First-principles data

According to DFT (r2SCAN), the Ag2Mg3Ba (0001) surface (space group P6/mmm) has a specific surface energy of 0.72 J/m2. According to hybrid DFT (HSE06), Li2Zn2Mo2O9 (space group P-3c1) has a formation energy per atom of -1.84 eV per atom. At the DFT (r2SCAN) level, Ga2PdLi (space group Fm-3m) shows an electrical resistivity due to phonon scattering at room temperature in the direction of highest conductivity, calculated with r²SCAN of 10.69 μΩ-cm, a resistivity anisotropy ρ_max/ρ_min (r2SCAN) of 1.00, a r2SCAN electron-phonon resistivity at 77 K in the Ziman approximation of 2.06 μΩ-cm, a r2SCAN relative temperature coefficient of the electron-phonon resistivity, d(ln ρ)/dT, at room temperature of 0.353 % per K, a Drude relaxation time at room temperature (r2SCAN) of 8.7 fs and a r2SCAN plasma frequency of 7.24 eV. At the r2SCAN+rVV10 level, HgCu2SiTe3S (space group Cm) shows a lattice thermal conductivity along the a axis at room temperature from the Boltzmann transport equation with r2SCAN of 1.47 W/m-K, a phonon thermal conductivity along b at room temperature from r²SCAN Boltzmann transport calculations of 1.37 W/m-K, a phonon thermal conductivity along the c axis at room temperature from r2SCAN Boltzmann transport calculations of 1.22 W/m-K, a phonon MFP at 50% of cumulative κL at room temperature from the Boltzmann transport equation with r2SCAN of 27.5 nm, an isotopically pure average lattice thermal conductivity at room temperature (r2SCAN, BTE) of 1.30 W/m-K and a 4-phonon to total scattering rate ratio for heat-carrying modes (phonon BTE, r2SCAN, 300 K) of 21.1 %. According to DFT (r2SCAN), Bi3Pt2PdIr6Hf6Sc3Sb6 (space group P3m1) has an incompressibility of 143 GPa. According to rev-vdW-DF2, Ge2Si2IBr (space group P3m1) has a magnetization M of 0.00 μB/atom. Experimentally, CdZn3Se4 (alloy, F-43m) has a band gap of 2.46 eV (film, 15 K, photoluminescence). According to hybrid DFT (HSE06), CdZn3Se4 (space group I-42m) has a calculated minimum direct energy gap of 2.16 eV and a calculated Eg (with SOC) of 2.02 eV. At the DD-RSH-CAM with spin-orbit coupling level, AlZn2AsSe2 (space group Cmc21) shows a calculated band-gap energy of 2.99 eV. According to Boltzmann equation in PET-MAD, on a structure that the potential relaxed and DFT didn't, SnPb2O4 (space group Pbam) (temperature: 300) has a κC/(κP + κC) at room temperature (phonon BTE, ML potential) of 10.58 %, a τ_4ph⁻¹/τ_tot⁻¹ for heat-carrying phonons at room temperature (machine-learned potential, Boltzmann equation) of 14.4 %, a phonon mean free path at 50% cumulative lattice thermal conductivity at room temperature (BTE, machine-learning potential) of 18.7 nm, a BTE-calculated a-axis lattice thermal conductivity κL at room temperature using a machine learning potential (MLP) of 2.19 W/m-K, a phononic thermal conductivity κph parallel to the crystallographic b axis at room temperature from the BTE with a machine learning potential (MLP) of 2.07 W/m-K and a κL,c(300 K) from MLIP + phonon BTE of 2.80 W/m-K. At the r2SCAN+U level, TiGeVO6 (space group Pna21) shows a formation energy per atom of -2.54 eV per atom. According to DFT (r2SCAN), the Ni2Fe (0 0 1) surface (space group I41/amd) has a work function φ of 4.74 eV. At the DD-RSH-CAM with spin-orbit coupling level, VZrPbLiO6 (space group R3) shows a calculated band-gap energy of 3.18 eV. According to r2SCAN+rVV10, PdBi3Ge2Sb3O18 (space group P312) has a magnetization M of 0.00 μB/atom. At the r2SCAN+rVV10 level, Ba2SrLaZr2Ti2N8 (space group P4mm) shows a volume of 16.1 Å3/atom. At the DFT (r2SCAN) level, Sr4La4Al7ReO24 (space group P-43m) shows a shear modulus μ of 123 GPa and an E of 303 GPa. As measured, LiTaO3 (R3c) has a band gap of 4.7 eV. According to r2SCANh, LiTaO3 (space group R-3c) has a calculated band-gap energy of 4.64 eV. At the DFT (r2SCAN) level, TiSc4N5 (space group I4/m) shows a formation energy per atom of -2.11 eV per atom. At the Boltzmann equation in PET-MAD, on a structure that the potential relaxed and DFT didn't level, Pt2LaLiO4 (space group P42/mmc) (temperature: 300) shows a MLIP-BTE ⟨κ_lat⟩ at room temperature of 10.10 W/m-K, a κph at room temperature along the most thermally conductive direction, from the BTE using a machine learning potential (MLP) of 17.40 W/m-K, a Boltzmann-transport lattice thermal conductivity κl along the poorest-conducting direction at room temperature from a machine-learned force field of 6.45 W/m-K, an anisotropy factor κ_lat(max)/κ_lat(min) at room temperature from the BTE with MLIP force constants of 2.70, an average isotopically pure lattice thermal conductivity at room temperature (BTE, machine-learning potential) of 10.41 W/m-K and a mean relative phonon linewidth at room temperature (BTE, machine-learning potential) of 1.43 %. According to r2SCAN+rVV10, Ba2ZnSe3 (space group Pnma) has a formation energy per atom of -1.89 eV per atom. At the r2SCAN+rVV10 level, Mn6Sb2S9 (space group P-31m) shows a formation energy per atom of -0.81 eV per atom. At the r2SCAN+U level, Ti2TaNbO8 (space group P1) shows a shear modulus μ of 77 GPa and an E of 205 GPa. According to hybrid DFT (HSE06), MgAg2Te2 (space group P42/nmc) has an electron complexity factor (HSE06) of 0.9, a HSE06 conduction-band effective mass in the light-mass direction of 0.13 m₀, a HSE06 electron effective mass along the heaviest direction of 0.15 m₀, a minimum vertical separation between the two lowest conduction bands near the CBM (HSE06) of 1.52 eV, an assured HSE06 conduction-band complexity factor of 0.9 and an assured m*_DOS,e (HSE06) of 0.13 m₀. According to DFT (r2SCAN), Nb3BaO6 (space group P-62m) (spin-orbit: if heavy) has a r2SCAN logarithmically averaged phonon energy ħω_log, with the spin-orbit coupling correction if any of 30.3 meV and a λ⟨ω²⟩ (r2SCAN, with any SOC correction) of 375 meV². According to DFT (PBEsol), the Ga2Be2O5 (4 1 1) surface (space group Ima2) (remark: may be polar) has a specific surface energy of 1.12 J/m2. According to DFT (r2SCAN), CuNi4Co3Si16 (space group R-3m) has a formation energy per atom of -0.34 eV per atom. At the r2SCAN+U level, NaNi2O4 (space group P2/m) shows a volume of 10.9 Å3/atom. According to DFT (PBEsol), WTi2MgN4 (space group P63/mmc) has a formation energy per atom of -1.25 eV per atom. At the DD-r2SCANH with spin-orbit coupling level, W3Y2O12 (space group P-1) shows a calculated band-gap energy of 6.25 eV. At the r2SCAN+rVV10 level, Mo3AuTe3 (space group P63/m) shows a shear modulus μ of 20 GPa and an E of 54 GPa. When TiBaO3 (P4mm) is measured, the formation enthalpy is -1659.8 kJ/mol (298 K). According to DFT (r2SCAN), orthorhombic TiBaO3 has a formation energy per atom of -3.41 eV per atom. At the DFT (r2SCAN) level, Au15Cu30Na6K8 (space group P4/mmm) shows a ρ_calc of 8.17 g/cm³, an energy above the lowest-energy combination of other phases of 60 meV per atom, an atomisation energy per atom of 3.19 eV per atom and an electronic density of states at the Fermi level N(EF) of 0.24 per eV per atom. Experiment gives PtCaO3 (Cmcm) a volume of 11.40 Å³/atom (diffraction). At the hybrid DFT (HSE06) level, PtCaO3 (space group Cmcm) shows a volume of 11.3 Å3/atom.